## zinc-blende CdSe in F-43m, In substituting for Cd, 1 in 16
DFT (r2SCAN) results
remark: doubtful: the moment doesn't fit the electron count, so bands are partly filled on this k-mesh
total spin moment m<sub>s</sub> of the cell: 0.750 Bohr magnetons
maximum site-projected spin moment: 0.155 Bohr magnetons

## CNTaTi (11-20) surface in R3m, No. 160, 9.2 Å thick
DFT (r2SCAN) results
surface energy: 3.10 J/m2

## PS<sub>3</sub>Zn in C2/m, No. 12, freestanding sheet, 1-layer-thick film
HSE06@PBE results
IP: 6.72 eV

## AgMg<sub>3</sub>, (0001) slab, approximately 12 Å thick, with Li on the outermost Ag sites
DFT (PBE) results
remark: doubtful
average DOS within approximately ±0.2 eV of the Fermi level: 0.452 states/eV per atom

## C<sub>5</sub>TaZr<sub>4</sub> in I4/mmm, No. 139
SevenNet-l3i5 (machine-learned potential) results
remark: without LO-TO splitting
maximum zone-center phonon frequency (no LO-TO splitting): 588 cm^-1

## GaInN<sub>6</sub>ScY<sub>3</sub> in Cm, No. 8
TPSS results
remark: doubtful: it includes the strain energy of another functional's geometry
alloy formation enthalpy from the Cm parent compounds Y<sub>3</sub>Sc<sub>2</sub>InN<sub>6</sub> and Y<sub>3</sub>Ga<sub>2</sub>InN<sub>6</sub>: 10.23 meV atom⁻¹

## Al2Cu in P-3m1, neutral Al vacancy, under +2% of biaxial strain in the (0001) plane ({111} on the underlying cubic axes), 27-atom cell, Al-rich
DFT (PBE) results
remark: doubtful: it includes the strain energy of another functional's geometry
formation energy: 1.29 eV

## 2H-aluminium nitride, point defect Ge<sub>N</sub>, +2.4% biaxial strain in the (0001) plane, 1/24 doping
SevenNet-l3i5+D3(BJ) (machine-learned potential) results
substitution energy: 7.30 eV

## Si<sub>4</sub>TaTi in C2, No. 5, point defect Al<sub>Si</sub> (site 4 of 4), substitution level 1/20
PET-OMAD-S (machine-learned potential) results
substitution energy: 0.04 eV

## HfS<sub>6</sub>Zr in Pm, No. 6
PBE+D3(BJ) results
lattice parameter a: 5.061 Å
b: 3.593 Å
lattice parameter c: 8.884 Å
theoretical density: 4.786 g/cm³
mean distance to the closest neighbouring atom: 2.342 Å
β (conventional cell): 97.08 degrees

## NbMoS4 in P-6m2
PBE+D3(BJ) results
lattice parameter a: 3.225 Å
lattice parameter c: 11.96 Å

## Ga3Al2As4P in Cm
DFT (PBE) results
hole effective mass m<sub>h</sub>* harmonically averaged over directions: 0.145 m_e
alloy formation enthalpy from the Cm parent compounds Ga<sub>3</sub>Al<sub>2</sub>P<sub>5</sub> and Ga<sub>3</sub>Al<sub>2</sub>As<sub>5</sub>: 6.267 meV atom⁻¹

## orthorhombic nickel monogermanide (001) surface, 5.7 Å thick
BLYP results
average DOS within approximately ±0.2 eV of the Fermi level: 0.503 states/eV per atom

## Pt2Al3 in P-3m1, under -0.8% of biaxial strain in the (0001) plane
DFT (PBEsol) results
average DOS within approximately ±0.4 eV of the Fermi level: 0.186 states/eV per atom

## GaBN2 in P3m1, (11-20) surface, 7.2 Å film
DFT-LDA results
remark: doubtful: it includes the strain energy of another functional's geometry
surface energy: 0.78 J/m2

## AlAs in Cmc21
MACE-MPA-0 (machine-learned potential) results
average volume per atom: 23.5 Å³/atom
experiment: AlAs (F-43m): volume = 22.67 Å³/atom (diffraction)

## In<sub>4</sub>SSe<sub>3</sub> in Cm, No. 8
HSE06@PBE results
calculated E<sub>g</sub>: 1.13 eV

## Al<sub>8</sub>C<sub>3</sub>Ge<sub>3</sub> in Cm, No. 8
DFT (PBE) results
theoretical density: 3.402 g/cm³
mean distance to the closest neighbouring atom: 2.168 Å
lattice parameter a: 19.11 Å
b: 3.179 Å
lattice parameter c: 7.586 Å
β (conventional cell): 95.66 degrees

## strontium digermanide (SrGe<sub>2</sub>), (11-20) slab, approximately 8 Å thick, with Ca on the outermost Sr sites
DFT (PBE) results
work function Φ: 3.99 eV

## wurtzite gallium(III) arsenide (10-10) surface in P6<sub>3</sub>mc, No. 186, 13.8 Å thick
HSE06@PBE results
calculated minimum direct band gap: 1.598 eV
experiment: bulk GaAs (F-43m): band gap = 1.42 eV (300 K, bulk)

## AlAsIn<sub>2</sub>P<sub>2</sub> in P3m1, No. 156
PET-OMAD-S+D3(BJ) (machine-learned potential) results
average volume per atom: 23.8 Å³/atom

## monoclinic bismuth antimonate, neutral point defect Bi<sub>Sb</sub>, 36-atom simulation cell, with respect to the elemental phases
PBE+D3(BJ) results
remark: doubtful: it includes the strain energy of another functional's geometry
formation energy: 1.51 eV

## AuPdSn<sub>8</sub> in C222, No. 21
DFT (PBEsol) results
formation energy from the elements: -0.21 eV per atom

## Al<sub>3</sub>B<sub>3</sub>N<sub>3</sub>P<sub>2</sub>Sb in P-62m, No. 189
PET-OMAD-S (machine-learned potential) results
remark: doubtful: it includes the strain energy of another functional's geometry
formation energy from the elements: -0.24 eV per atom

## BaCuH<sub>6</sub>In (110) surface in F-43m, No. 216, 8.1 Å thick
DFT (PBEsol) results
geometric slab thickness excluding atomic radii: 7.398 Å
minimum nearest-neighbour distance: 1.576 Å

## Al3In in I4/mmm, (100) surface, 8.4 Å film
DFT-LDA results
average DOS within approximately ±0.2 eV of the Fermi level: 0.465 states/eV per atom

## BiS<sub>4</sub>SbSn in R3m, No. 160, freestanding sheet, 1-layer-thick film
PBE0@PBE results
remark: doubtful
IP: 6.40 eV

## InLiO (110) surface in P4/mmm, No. 123, 6.2 Å thick
DFT-LDA results
mean distance to the closest neighbouring atom: 2.077 Å
geometric slab thickness excluding atomic radii: 4.510 Å
minimum nearest-neighbour distance: 1.926 Å

## O<sub>4</sub>TiV (100) surface in Cmmm, No. 65, 9.6 Å thick
DFT-LDA results
average DOS within approximately ±0.2 eV of the Fermi level: 0.397 states/eV per atom
spin polarisation in the vicinity of the Fermi level: 65.48 %

## 2H-SnS2 in P-3m1, sheet, 3 layers
DFT-LDA results
IP: 6.83 eV
experiment: SnS2 (P-3m1): ionisation energy = 6.54 eV

## χ-Co<sub>3</sub>W, neutral point defect B<sub>i</sub>, tungsten-rich, 24 atoms/cell
DFT (r2SCAN) results
remark: doubtful: it includes the strain energy of another functional's geometry
formation energy: 1.33 eV

## Cd<sub>3</sub>MgO<sub>6</sub>Zn<sub>2</sub> in P3m1, No. 156, point defect Cu<sub>Zn</sub> (site 2 of 2), Cu doping level: 25%
r²SCAN+D4 results
total spin moment m<sub>s</sub> of the cell: 1.084 Bohr magnetons
maximum site-projected spin moment: 0.706 Bohr magnetons